Calculated properties

We ran PBE+D3(BJ) on Sn<sub>4</sub>PbGe<sub>3</sub> (space group Pm) (sheared by +1.5% between the [010] and [001] axes) and found that its density of states within about 0.2 eV of the Fermi level is 0.097 states/eV per atom.
We ran DFT-LDA on GaAs (space group F-43m) (cell parameters taken from GaP) and found that its Poisson's ratio (Hill average) is 0.324, its longitudinal speed of sound in a polycrystal is 5.553 km/s, its transverse speed of sound in a polycrystal is 2.834 km/s and its elastic Debye temperature is 350.0 K. In experiments on unstrained GaAs (F-43m), the longitudinal speed of sound is 5.24 km/s and the transverse speed of sound is 3.35 km/s (single crystal, 300 K, piezoelectrically active shear mode). In experiments on unstrained GaAs (sphalerite, F-43m), the Poisson's ratio is 0.29. In experiments on unstrained GaAs (zincblende, F-43m), the Debye temperature is 345 K (0 K, from elastic constants).
When GaAlN<sub>2</sub> (space group P3m1) (biaxially strained by +0.8% in the (0001) plane) is calculated with GLLB-SC, the electron effective mass is 0.27 m_e.
We ran EAM (force field) on Ni<sub>5</sub>Au<sub>2</sub> (space group C2/m) and found that its bulk modulus is 135 GPa.
We ran SevenNet-l3i5 (machine-learned potential) on In<sub>4</sub>O<sub>4</sub>TeSe (space group Cmmm) and found that its lowest optical phonon at the zone centre (negative if imaginary) is -89.34 cm⁻¹.
We ran rSCAN on Ti (space group Im-3m) and found that its volume is 17.1 Å³/atom. Measurements on it find a volume of 17.68 Å³/atom (298 K, diffraction).
We ran SevenNet-0 (machine-learned potential) on LaTiO<sub>2</sub>S (space group P4/mmm) and found that its shear modulus (Hill average) is 53.98 GPa, its Young's modulus (Hill average) is 143.8 GPa, its elastic constant C11 is 280.4 GPa, its elastic constant C12 is 159.9 GPa, its elastic constant C13 is 61.40 GPa and its elastic constant C33 is 208.7 GPa.
When Zr5C2N3 (space group R-3m) is calculated with MACE-MPA-0 (machine-learned potential), the volume is 12.5 Å³/atom.
When cubic PbHfO3 (space group Pm-3m) (started as Pmmm) is calculated with rSCAN, the volume is 13.9 Å³/atom. In experiments on PbHfO3 (Pbam), the volume is 14.10 Å³/atom (100 K, diffraction).
When Hf<sub>2</sub>Ta<sub>3</sub>C<sub>5</sub> (space group R-3m) (under uniaxial strain of +1% in the [1-100] direction) is calculated with revTPSS, the theoretical band gap is 0.00 eV.
When PbVO<sub>2</sub>Se (space group P4/mmm) is calculated with SevenNet-l3i5 (machine-learned potential), the volume is 16.2 Å³/atom.
When a sheet of Sc2Se2Te (+2.4% biaxial strain in its plane) is calculated with r2SCAN meta-GGA, the hole mass (harmonic mean over directions) is 0.220 m_e, the energy relative to the unstrained cell is 10.37 meV/atom and the mean in-plane stress, positive in tension is 2.398 N/m.